| formula | symmetry | functional | remark | result | experiment |
|---|---|---|---|---|---|
| O7 P2 V1 | P21 | r²SCAN+U | the magnetic order is undecided | largest site-resolved magnetic moment 0.82 μB; μ0M 0.09 T; energy by which FM order is favored over the best competing order 0.0 meV per magnetic atom | - |
| Nb1 O2 Sr1 | I4/mmm | r2SCAN | - | largest site-resolved magnetic moment 0.32 μB; μ0M 0.01 T; magnitude of the spin polarization at the Fermi level 6 %; energy by which FM order is favored over the best competing order -6 meV per magnetic atom | - |
| L12 FeNi3 | - | r2SCAN | - | largest site-resolved magnetic moment 3.19 μB; μ0M 1.43 T; magnitude of the spin polarization at the Fermi level 58 %; energy by which FM order is favored over the best competing order 111 meV per magnetic atom | ordered moment = 2.97 μB (for Fe, neutron diffraction), saturation magnetisation = 1.265 T (Cu3Au (L1_2) type, ordered, 298 K) |
| Fe3VSeS3 | Cc | r²SCAN+D4 | - | largest site-resolved magnetic moment 3.20 μB; energy by which FM order is favored over the best competing order -190 meV per magnetic atom | - |